Calculated properties

According to SevenNet-l3i5 (machine-learned potential), Hf (Pm-3n) has a volume per atom of 21.9 Å3/atom. Experimentally, Hf (P63/mmc) has a volume of 22.35 Å³/atom (diffraction).
At the DFT (LDA) level, PbSn2HgSe4 (Imma, orthorhombic) (Imma configuration, 62% heteroatomic pairs) (remark: doubtful: it includes the strain energy of another functional's geometry) shows a ΔE vs. P2/m order of 0.746 meV atom⁻¹.
At the DFT (r2SCAN) level, thortveitite-type Sc2Ge2O7 (at p = 9 GPa) shows a photon energy at which the absorption coefficient reaches 10 μm⁻¹ of 5.755 eV, a reflectance (589 nm) of 9.834 %, a refractive index n (λ = 589 nm) of 1.914, an extinction coefficient k at 589 nm of 0.000, a refractive index n (λ = 193 nm) of 2.603 and an extinction coefficient k at 193 nm of 0.530. In experiments on Sc2Ge2O7 (C2/m) at ambient pressure, the refractive index is 1.847.
According to hybrid DFT (HSE06), As4Te3 (R-3m, rhombohedral) has a volume per atom of 26.0 Å3/atom.
At the rSCAN level, Mo3VS8 (P-6m2, hexagonal) ((0001)-plane biaxial strain: +1.5%) shows a theoretical bandgap of 0.00 eV.
According to rev-vdW-DF2, Hf2Sn3Te10 (P-3m1) (+2% biaxial strain in the (0001) plane) has a volume per atom of 32.0 Å3/atom.
At the r²SCAN+D3(BJ) level, C10H18Br2N4S2Sn (P-1, triclinic) (remark: doubtful: the cell's symmetry or starting geometry may have kept it from a lower structure) shows a theoretical bandgap of 3.77 eV.
According to HISS, ordered FeAl1.5Ga0.5 (Fd-3m, cubic) has a DOS within ~0.4 eV of EF of 0.274 states/eV per atom.
According to DFT-PBEsol, AgNaIn2Te4 (Fmm2) has a lattice constant a of 9.024 Å, a cell length b of 9.026 Å, a c-axis lattice parameter of 13.70 Å, a density of 5.184 g/cc and an average nearest-neighbor distance ⟨dNN⟩ of 2.797 Å.
At the LAK level, Ti3In (I4/mmm) (remark: doubtful: it includes the strain energy of another functional's geometry) shows a formation enthalpy of -0.11 eV/atom.
At the LAK level, Ca2MoO5 (C2, monoclinic) (-2.25% equibiaxial strain in (001), other strain components zero) shows a theoretical bandgap of 3.51 eV.
At the HISS+SOC level, fluorite-type PtSn2 (Fm-3m, cubic) ((111)-plane biaxial strain: +0.75%) shows a volume per atom of 22.3 Å3/atom. Experiment gives unstrained PtSn2 (Fm-3m) a volume of 22.25 Å³/atom (diffraction).
According to PET-OMAD-S (machine-learned potential), SrAg2GeS2Se2 (P2_12_12, orthorhombic) has a formation enthalpy of -0.71 eV/atom.
At the DFT-PBEsol level, a nanosheet of ordered GeSe0.5Te0.5 (remark: doubtful) shows a VBM depth below vacuum of 4.20 eV.
At the DFT (r2SCAN) level, B8N2AsP3Sb2 (C2, monoclinic) shows a formation enthalpy of -0.09 eV/atom.
According to DFT-PBEsol, Co6Ag2FeNi (Amm2, orthorhombic) has a volume per atom of 12.0 Å3/atom.
According to hybrid DFT (HSE06), Ni5CoPd3Pt (Pmm2, orthorhombic) (remark: doubtful: the cell isn't fully relaxed) has a DOS within ~0.2 eV of EF of 0.319 states/eV per atom, a spin polarization near EF of -41.24 % and a largest local magnetic moment (spin contribution) of 2.238 μB.
According to HISS, MnAl (Pm-3m) (spins up-up-down-down) has a largest local magnetic moment (spin contribution) of 3.572 μB. In experiments on MnAl (τ, P4/mmm), the ordered moment is 1.94 μB (for Mn).
At the MACE-MPA-0 (machine-learned potential) level, Cs4Li2PBi (Amm2, orthorhombic) shows a lowest optical-branch frequency at the BZ center (negative for an imaginary mode) of 16.71 cm⁻¹.
According to DFT (r2SCAN), TiAg8 (I4/mmm, tetragonal) has a magnetic moment of 0.20 μB/atom.
At the PET-OMat-S (machine-learned potential) level, PdPt3Si4 (P-1, triclinic) shows a formation enthalpy of -0.64 eV/atom.
At the MACE-MPA-0 (machine-learned potential) level, CoNiMn2 (P-6m2, hexagonal) shows a Voigt–Reuss–Hill shear modulus of 95.15 GPa, a modulus of elasticity (Hill average) of 241.1 GPa, a single-crystal elastic constant C11 of 295.7 GPa, a single-crystal elastic constant C12 of 124.8 GPa, a single-crystal elastic constant C13 of 74.36 GPa and a single-crystal elastic constant C33 of 420.6 GPa.
According to r²SCAN+D3(BJ), C22H12Te4 (P-1, triclinic) has a Voigt–Reuss–Hill shear modulus of 4.29 GPa, a modulus of elasticity (Hill average) of 11.40 GPa and a Poisson's ratio (Hill) of 0.327.
According to r²SCAN+D3(BJ), MnFeSe2 (P-4m2) (-1.5% uniaxial strain along [001]) has a lattice constant a of 3.556 Å, a c-axis lattice parameter of 5.767 Å, a density of 6.120 g/cc, an average nearest-neighbor distance ⟨dNN⟩ of 2.395 Å, a min. Mn–1NN distance of 2.395 Å and a distance from manganese to the furthest atom in its first coordination sphere of 2.514 Å.